DFT results

Calculations on K2NiF4-type ZrSr2O4 (under 4 GPa) with PET-OMat-S (machine-learned potential) yield a volume of 15.3 Å³ per atom.
With PBE0@PBE, we obtain for Sn2Ca3O7 (Cmcm) a computed band gap of 4.95 eV.
With GGA-PBEsol, we obtain for MoW4NbC6 (P-6m2) ((0001)-plane biaxial strain: -3%) a density of states within about 0.4 eV of the Fermi level of 0.247 states/eV per atom, an energy relative to the unstrained cell of 53.41 meV/atom and a mean in-plane stress, positive in tension of -28.42 GPa.
With PBE+D3(BJ), we obtain for As2Sb2SeTe5 (Pm) (+1% biaxial strain in the (001) plane, other dimensions held) an energy relative to the unstrained cell of 1.780 meV/atom and a mean in-plane stress, positive in tension of 1.010 GPa.
With HSE06@PBE, we obtain for anhydrous magnesium chloride (P63/mmc) a computed band gap of 4.97 eV. In the lab, MgCl2 (R-3m) shows a band gap of 7.5 eV (estimated from Cl K X-ray emission and absorption spectra).
Calculations on CuCoNi2Al4 (Pmmm) (-2% uniaxial strain along [010]) with GGA-PBEsol yield a volume of 11.8 Å³ per atom.
Calculations on Be12Ta (I4/mmm) with GGA-PBE yield a density of 4.282 g/cm³, a mean distance to the nearest neighbour of 2.161 Å, a lattice constant a of 7.310 Å, a lattice constant c of 4.197 Å and a mean distance from the Ta site to its 20 nearest neighbours of 2.683 Å. As measured, it has a density of 4.18 g/cm³ (given as specific gravity) and a = 7.322, c = 4.247 Å (ThMn12 type, X-ray diffraction).
With GGA-PBEsol, we obtain for Co2AgAu (P-6m2) a lattice constant a of 2.712 Å, a lattice constant c of 17.58 Å, a density of 12.54 g/cm³, a mean distance to the nearest neighbour of 2.696 Å, a shortest distance from Co to its first shell of neighbours of 2.689 Å and a longest distance from Co to its first shell of neighbours of 2.712 Å.
Calculations on ordered Sc0.6In0.4N (R-3m) ((0001)-plane biaxial strain: +1.5%) with GGA-PBEsol yield a computed band gap of 1.21 eV.
With PW91, we obtain for HfTi4Se10 (P-3m1) a density of states within about 0.4 eV of the Fermi level of 0.295 states/eV per atom.
Calculations on MnLi2Cl4 (Cmmm) with PET-OMat-S (machine-learned potential) (remark: without LO-TO splitting) yield a highest zone-center phonon of 328 cm⁻¹.
With PET-OMAD-S (machine-learned potential), we obtain for ordered SnPtS3.5Se0.5 (Cm) (-1% uniaxial deformation along [010]) a volume of 22.1 Å³ per atom.
With PBE+D3(BJ), we obtain for epsilon-InSe (P-6m2) (-1.6% biaxial strain in the (0001) plane) a volume of 28.7 Å³ per atom.
With r²SCAN, we obtain for ordered Sn0.625Si0.375 (P3m1) a density of states within about 0.2 eV of the Fermi level of 0.108 states/eV per atom.
Calculations on ordered LiZnAs0.25P0.75 (P-43m) with GGA-PBE yield a formation energy of -0.56 eV per atom.
Calculations on PbGe (R3m) with MACE-MPA-0 (machine-learned potential) yield a volume of 32.3 Å³ per atom.